Compound, Symmetry, Functional, Compression modulus [GPa], measured
Be4Au3Pd, "Im-3m, No. 229", r2SCAN, 167, -
GdLuO3, R3c, r2SCAN, 149, -
MoBO3, "C2/c, No. 15", r2SCAN+U, 236, -
SnCaLi2S4, "I-42m, No. 121", r2SCAN+rVV10, 42, -
VTiO2, "Pbcm, No. 57", r2SCAN+U, 162, -
Ir3VMg2, "P4/mmm, No. 123", r2SCAN, 189, -
InSiAsSe, "R3m, No. 160", r2SCAN+rVV10, 32, -
RbNaSn2Sb2, P3m1, r2SCAN+rVV10, 26, -
LiSi2As3, "Cmc21, No. 36", LDA, 56, -
Ru4PrB4, "P42/n, No. 86", LDA, 257, -
theta-tantalum mononitride, -, r2SCAN, 361, "bulk modulus = 369 GPa (powder, synchrotron XRD in a diamond anvil cell to 41 GPa)"
BaZrSi3O9, P-6c2, r2SCAN, 109, -